## niobium(V) oxynitride in Fdd2
r2SCAN results
calculated lowest direct bandgap: 1.48 eV
observed: NbON (P21/c): optical gap = 2.1 eV (at an unstated temperature, on a film)

## TcCaF6 in P312
HSE06 results
calculated lowest direct bandgap: 4.53 eV

## HgK2Cl2F2 in Pbam
HSE06 results
calculated lowest direct bandgap: 3.91 eV
calculated E_gap with SO coupling: 3.87 eV
calculated smallest same-k valence-to-conduction gap with SOC: 3.87 eV

## KRa2Ni2F9 in R3m
HSE06 results
calculated lowest direct bandgap: 6.39 eV
calculated E_gap with SO coupling: 6.29 eV